Within rev-vdW-DF2, trigonal GeS₇Sb₄ (P3̄m1) is found to have a V/N of 23.6 Å^3/atom.
triclinic C₂₄H₅₆BiI₉N₄ (P1̄) was studied in PET-MAD-S 1.6 (machine-learned potential), where its V/N equals 12.9 Å^3/atom. In experiments on C24H56BiI9N4 (P-1), the volume is 12.49 Å³/atom (290 K, diffraction).
Within r²SCAN+D3(BJ), monoclinic AsFO (Cc) ((100)-plane biaxial strain: +3%) is found to have a V/N of 17.2 Å^3/atom.
hexagonal Al₃Au₂Hf₃Ir (P6̄2m) was studied in MS0, where its V/N equals 17.5 Å^3/atom.
Al8P2As4BiSb (I-42m) was studied in PET-OMat-S (machine-learned potential), where its V/N equals 24.7 Å^3/atom.
Within rSCAN, tetragonal Au₃Mn₂ (I4/mmm) ((001)-plane biaxial strain: +3%) is found to have a V/N of 17.1 Å^3/atom.
monoclinic CuSb₃Sn₂ (Cc) was studied in PET-OMat-S (machine-learned potential), where its V/N equals 32.8 Å^3/atom.
Within r2SCAN meta-GGA, rhombohedral BiGaNi₂O₆ (R3) is found to have a V/N of 10.6 Å^3/atom.
Within MACE-MPA-0 (machine-learned potential), tetragonal Br₅IrRb₂ (P4/mmm) is found to have a V/N of 37.0 Å^3/atom.
Within GGA-PBEsol, tetragonal GeO₂Pb₆Si (P4/mmm) is found to have a V/N of 23.9 Å^3/atom.
Within BEEF-vdW, tetragonal CdHg₂MgS₄ (P4mm) is found to have a V/N of 21.3 Å^3/atom.
In7GaN5Sb3 (R3m) was studied in PET-MAD-S 1.6 (machine-learned potential), where its V/N equals 21.1 Å^3/atom.
MgTaAg6 (P4/mmm) was studied in GGA-PBEsol, where its V/N equals 17.1 Å^3/atom.
Within GGA-PBEsol, TiCoRhSi (Cmmm) (+2% biaxial strain in the (001) plane) is found to have a V/N of 12.8 Å^3/atom.
rhombohedral BiCl₆Tl (R3̄m) was studied in GGA-PBEsol, where its V/N equals 32.2 Å^3/atom.
Within optB88-vdW, BaAg2As2 (I4/mmm) is found to have a V/N of 23.9 Å^3/atom. In the lab, it shows a volume of 23.02 Å³/atom (295 K, diffraction).
trigonal Ag₂BaP₂Sr (P3̄m1) was studied in MACE-MPA-0 (machine-learned potential), where its V/N equals 25.0 Å^3/atom.
Ba3ZrTi2O9 (Pmm2) (at 3 GPa) was studied in r2SCAN meta-GGA, where its V/N equals 13.4 Å^3/atom.
beta-Y2Si2O7 (C2/m) was studied in DFT-LDA, where its V/N equals 12.6 Å^3/atom. Measurements on Y2Si2O7 (C2/m) find a volume of 12.92 Å³/atom (280 K, diffraction).
MnCo4In3 (R-3m) (+1% biaxial strain in the (0001) plane) was studied in PET-OMat-S (machine-learned potential), where its V/N equals 14.6 Å^3/atom.
tetragonal In₅LaSr₄ (P4/mmm) was studied in MACE-MPA-0 (machine-learned potential), where its V/N equals 33.4 Å^3/atom.
rhombohedral H₆RhY (R3̄m) (uniaxial [0001] strain of -3%) was studied in WC, where its V/N equals 7.8 Å^3/atom.
monoclinic NbS₄Se₂Sn₂ (C2/m) ((001)-plane biaxial strain: +0.75%) was studied in r²SCAN+D3(BJ), where its V/N equals 23.7 Å^3/atom.
tetragonal Co₂Cu₂Hf₃ (I4/mmm) (at a pressure of 3 GPa) was studied in SevenNet-l3i5 (machine-learned potential), where its V/N equals 15.5 Å^3/atom.